Compound; Space group; Case; Method; Remark; Result; experimental value
ordered In0.25Ga0.25Al0.5N; Pm; -; DFT (PBEsol); -; CBM effective mass 0.20 m_0; -
PdCo2Fe; Pmmm; -; PET-OMat-S (machine-learned potential); -; lowest Γ-point phonon frequency excluding acoustic modes (imaginary reported as negative) 119.4 cm^-1; -
1T-hafnium disulphide; -; sheared by +2.25% between the [1-100] and [11-20] axes; PBE+D3(BJ); without LO-TO splitting; ω_max(Γ) 333 cm^-1; unstrained HfS2 (1T, P-3m1): highest zone-centre phonon = 337.4 cm⁻¹ (single crystal, 300 K, Raman scattering)
Mo2WNbSe8; Imm2; under biaxial strain of -1.5% in the (010) plane; PBE+D3(BJ); -; volume 19.6 Å³ per atom; -